Simulation summary

CoCu₂Ti [P4mm], (001)-plane biaxial strain: +1%
functional: EAM (force field)
remark: doubtful: it relaxed to a cell whose proportions differ from the given one's by over 8%
volume: 13.3 Å³/atom

beta-O₇V₂Zn₂ [C2/m]
functional: DFT-PBE
hole mass (harmonic mean over directions): 1.892 m_e

Ga₂SSe [P6̄m2], (0001)-plane biaxial strain: -1.5%
functional: PBEsol+D3
volume: 21.9 Å³/atom

CaHMgN [I4₁md], +1.5% (100) biaxial strain, out-of-plane dimension fixed
functional: PET-OMAD-S+D3(BJ) (machine-learned potential)
energy relative to the unstrained cell: 2.845 meV/atom
mean in-plane stress, positive in tension: 2.341 GPa

HgMg₂SeTe₂ [I4̄m2]
functional: DFT-PBEsol
elastic constant C13: 35.81 GPa
elastic constant C33: 44.80 GPa
elastic constant C44: 19.07 GPa
Poisson's ratio (Hill average): 0.354
longitudinal speed of sound in a polycrystal: 3.369 km/s
transverse speed of sound in a polycrystal: 1.601 km/s

Mn2SeTe [C222], +2% uniaxial strain along [001]
functional: DFT-PBE
calculated band gap: 0.87 eV
experiment: Mn2SeTe (alloy, P63mc): band gap 2.7 eV (film, UV-visible optical transmission)

CrP₃TaW [P3m1]
functional: MACE-MPA-0 (machine-learned potential)
shear modulus (Hill average): 105.5 GPa
Young's modulus (Hill average): 269.8 GPa
elastic constant C11: 305.8 GPa
elastic constant C12: 143.6 GPa
elastic constant C13: 147.2 GPa
elastic constant C33: 344.9 GPa

NaCl-type CHf
functional: vdW-DF2
remark: without LO-TO splitting
highest zone-center phonon: 380 cm-1

Al₂CCuGe [P3m1]
functional: DFT-PBEsol
density of states within about 0.2 eV of the Fermi level: 0.251 states/eV per atom

In₂S₆Zn₃ [P3m1]
functional: rev-vdW-DF2
volume: 21.7 Å³/atom
experiment: volume 22.29 Å³/atom (diffraction)

Fe₂Nb₄O₁₃Rb₂ [C2/m]
functional: PBE+U
lattice constant a: 16.82 Å
lattice constant b: 3.973 Å
lattice constant c: 9.637 Å
β of the conventional cell: 100.6 °

2H AlCu₃ martensite
functional: SevenNet-0 (machine-learned potential)
formation energy: -0.20 eV/atom
experiment: AlCu3 (phase not stated): formation enthalpy -16.8 kcal/mol (298 K)

InLi₂Pb [P6₃/mmc]
functional: PET-OMat-S (machine-learned potential)
volume: 25.6 Å³/atom

MgO₃Zn₂ [P3m1], -3% uniaxial deformation along [11̄00]
functional: HSE06@PBE
calculated smallest direct gap: 3.030 eV
experiment: MgO3Zn2 (alloy, P63mc): band gap 3.99 eV (film, optical transmission)

Ti2Cr2AlN3 [P63mc], -1.5% biaxial strain in the (0001) plane
functional: optB88-vdW
remark: doubtful: a reported test of magnetic order or of stability may not show what is said of it
spin polarisation near the Fermi level: 22.31 %
largest spin moment on one atom: 2.234 μB

HfS₃Se₃Zr₂ [P3m1]
functional: PET-MAD-S 1.6+D3(BJ) (machine-learned potential)
shear modulus (Hill average): 23.68 GPa
Young's modulus (Hill average): 58.44 GPa
elastic constant C11: 127.1 GPa
elastic constant C12: 24.10 GPa
elastic constant C13: 10.46 GPa
elastic constant C33: 39.48 GPa